* SiGeC2 (P3m1), 4 GPa: mBJ (remark: doubtful: the result may have an error that comes from the set-up or the analysis) conduction-band effective mass 0.46 m0
* Ta2Co (I4/mcm): r2SCAN meta-GGA atomic volume 15.3 A^3/atom; vs measured: volume = 15.49 Å³/atom (diffraction)
* ScNi2Cd (Fm-3m): SevenNet-l3i5 (machine-learned potential) formation enthalpy -0.31 eV/atom
* SrB2PbO6 (R-3), (0001) plane strained biaxially by +1.5%: GGA-PBEsol E(ε) − E(0) 3.027 meV per atom, average in-plane stress (σ_xx + σ_yy)/2 (tensile > 0) 2.722 GPa
* delta-AuSn, (0001) plane strained biaxially by +1%: HSE06 hybrid DFT density of states within about 0.2 eV of the Fermi energy 0.293 states/eV per atom, average Fermi velocity 13.15 10⁵ m/s, E(ε) − E(0) 2.189 meV per atom, average in-plane stress (σ_xx + σ_yy)/2 (tensile > 0) 1.561 GPa
* ZrNbGaC (P-6m2): GGA-PBEsol formation enthalpy -0.72 eV/atom
* Ga2TeSe (P63mc), (0001) in-plane biaxial strain of +1.6%, no out-of-plane cell relaxation: PET-OMat-S+D3(BJ) (machine-learned potential) wavenumber of the lowest-lying optical phonon at the Brillouin zone centre (negative if imaginary) 16.25 cm-1
* YMnCoGe2 (I-4m2): GGA-PBEsol magnetization M 0.48 μB/atom
* Ti2N2S (Cmc21), ε_[001] = -2%, uniaxial: r2SCAN meta-GGA E(ε) − E(0) 1.735 meV per atom, tension-positive uniaxial stress -1.468 GPa
* In3Al4AsBi6 (R3m), +1.6% uniaxial strain along [0001]: GGA-PBEsol E(ε) − E(0) 1.703 meV per atom, tension-positive uniaxial stress 1.052 GPa
* C2N2Te3 (Pnma): PBE0 calculated direct band gap 3.005 eV
* Ag2SiTe3 (Imm2), uniaxial strain ∥ [100]: +1.5%, transverse dimensions constant: PET-MAD-S 1.6 (machine-learned potential) E(ε) − E(0) 1.193 meV per atom, tension-positive uniaxial stress 0.850 GPa
* Sn6GeSi5 (P3m1), (11-20) plane strained biaxially by -1.5%: GGA-PBEsol atomic volume 26.6 A^3/atom
* Zr4Ti4CdAg3 (I4mm), at the lattice parameters of Zr4Ti4CuAg3: SOGGA density of states within about 0.4 eV of the Fermi energy 0.875 states/eV per atom
* PtSn4S8Se2 (P3m1): r2SCAN+rVV10 hole conductivity effective mass (directional harmonic mean) 1.542 m0
* Mn2CuGaN (P4/mmm): PBEsol+SOC (remark: not the ground state) magnetization M 1.08 μB/atom
* Mg6SSeTe4 (P3m1): MS0 calculated bandgap 2.58 eV
* SnC6Si (Amm2), -1% uniaxial strain along [010]: rev-vdW-DF2 E(ε) − E(0) 0.115 meV per atom, tension-positive uniaxial stress -0.186 GPa
* Ni6In2SnSb (P-6m2): PET-OMat-S (machine-learned potential) B_0 122 GPa
* Co5Cu3 (R-3m), (0001) in-plane biaxial strain of +2.25%, no out-of-plane cell relaxation: r2SCAN meta-GGA magnetization M 1.16 μB/atom
* PbCl2-type cadmium(II) fluoride, (010) plane strained biaxially by +2%: SevenNet-l3i5+D3(BJ) (machine-learned potential) atomic volume 12.7 A^3/atom; vs measured: unstrained CdF2 (Fm-3m): volume = 13.03 Å³/atom (diffraction)
* In2HfCl6 (P-3m1): HSE06+BSE binding energy E_bind of the lowest momentum-direct exciton 0.672 eV, spectral position of the lowest-energy bright exciton 3.543 eV, n(589 nm) with excitonic effects 2.309
* In2Al3NSb4 (R3m): MACE-MPA-0 (machine-learned potential) atomic volume 28.1 A^3/atom
* TaWNb2Si4As4 (I4mm), at the lattice parameters of TaWNb2Si4P4: PET-OMat-S (machine-learned potential) elastic stiffness constant C44 114.8 GPa, isotropic Poisson ratio (VRH) 0.266, v_L (polycrystal) 6.496 km/s, polycrystalline transverse sound velocity 3.666 km/s, θ_D^el 492.2 K